At the r2SCAN level, Au substituting for Ge in Cu₂GeS₃ (space group Imm2) (1 out of 5) shows a lattice constant a of 3.733 Å, a lattice constant b of 11.11 Å, a lattice constant c of 5.325 Å, a mean distance from the doped site to its 4 nearest neighbours of 2.441 Å and a change in volume per atom of 0.525 %.
According to PBEsol, Ni₃In₇ (space group Im3̄m) has a density of states within about 0.4 eV of the Fermi level of 0.289 states/eV per atom.
At the HSE06 level, Sb substituting for P (site 2 of 5) in BeP₂ (space group C2/c) (3.12% Sb doping) shows a calculated widest gap near the Fermi level of 1.485 eV and a calculated gap between filled and empty levels of 1.485 eV.
According to HSE06, InGaS₃ (space group P6₁) has a calculated widest gap near the Fermi level of 3.183 eV and a calculated gap between filled and empty levels of 3.183 eV. Experimentally, it has a band gap of 2.73 eV (imaging spectroscopic ellipsometry).